DFT results

Ga8As7P (space group P3m1), -0.8% biaxial strain in the (0001) plane / GFN1-xTB (tight binding) (remark: without LO-TO splitting) / top optical phonon 319 cm⁻¹
Ta3NbO10 (space group Amm2), at a pressure of 1.5 GPa / PET-MAD-S 1.6 (machine-learned potential) (remark: without LO-TO splitting) / top optical phonon 1010 cm⁻¹
wurtzite magnesia (space group P63mc), ε_biax = +3% in the (11-20) plane, all other strains zero / GGA-PBEsol (remark: without LO-TO splitting) / top optical phonon 501 cm⁻¹ [expt.: unstrained MgO (rocksalt, Fm-3m): highest zone-centre phonon 396 cm⁻¹ (single crystal, 300 K, infrared spectroscopic ellipsometry)]
TiGe (space group P63/mmc) / MACE-MPA-0 (machine-learned potential) (remark: without LO-TO splitting) / top optical phonon 282 cm⁻¹
titanium mononitride (space group Fm-3m), at the lattice parameters of HfN / LDA (remark: without LO-TO splitting) / top optical phonon 335 cm⁻¹
rock-salt NaCl (space group Fm-3m), at the lattice parameters of AgCl / r²SCAN (remark: without LO-TO splitting) / top optical phonon 196 cm⁻¹ [expt.: NaCl (Fm-3m): highest zone-centre phonon 164 cm⁻¹ (film, far-infrared transmission)]
Cs2PdAuF6 (space group Fm-3m) / PET-MAD-S 1.6 (machine-learned potential) (remark: without LO-TO splitting) / top optical phonon 428 cm⁻¹
Hf2SnSiO8 (space group I-4m2) / GGA-PBE (remark: without LO-TO splitting) / top optical phonon 915 cm⁻¹